First-principles data

[HSE06] Hg4Zn2S3Se3 (space group No. 156), -1.5% biaxial strain in the (0001) plane: theoretical smallest direct gap = 0.394 eV, energy relative to the unstrained cell = 3.593 meV/atom, mean in-plane stress, positive in tension = -1.513 GPa
[MACE-MPA-0 (machine-learned potential)] Hf3TaC (space group No. 221): lowest optical phonon at the zone centre (negative if imaginary) = 26.10 cm⁻¹
[PBEsol] Mg3ZnS2Te2 (space group No. 25): static dielectric constant = 9
[HSE06] β-plumbic oxide (space group No. 136), +0.5% biaxial strain in the (110) plane: volume = 14 Å³ per atom [observed: unstrained PbO2 (P42/mnm): volume = 13.88 Å³/atom (diffraction)]
[r2SCAN] Zn5Se2Te3 (space group I-4m2) (remark: without LO-TO splitting): highest zone-center phonon frequency = 216 cm⁻¹
[AM05] zinc selenogallate (ZnGa2Se4) (space group No. 111): volume = 24 Å³ per atom
[PBEsol] LiCuInAlSe4 (space group No. 82): formation energy = -0.7 eV per atom
[vdW-DF-cx] CrNi2Pd (space group No. 123): density of states within about 0.2 eV of the Fermi level = 1.195 states/eV per atom, mean Fermi velocity = 2.225 10⁵ m/s, spin polarisation near the Fermi level = 76.27 %, largest spin moment on one atom = 2.334 μB
[rSCAN] TaCr2Mn (space group No. 216), +1.2% biaxial strain in the (111) plane: density of states within about 0.2 eV of the Fermi level = 0.513 states/eV per atom, mean Fermi velocity = 2.524 10⁵ m/s
[LDA] ordered Sn0.5Ge0.25Si0.25 (space group No. 156): density of states within about 0.2 eV of the Fermi level = 0.169 states/eV per atom
[PET-OMAD-S (machine-learned potential)] Ti4C2AsP (space group No. 187): elastic constant C44 = 166.4 GPa, Poisson's ratio (Hill average) = 0.247, longitudinal speed of sound in a polycrystal = 7.775 km/s, transverse speed of sound in a polycrystal = 4.504 km/s, elastic Debye temperature = 640.3 K
[OFR2] Mo2Cr3Fe (space group No. 166), +3% uniaxial strain along [11-20]: theoretical band gap = 0.0 eV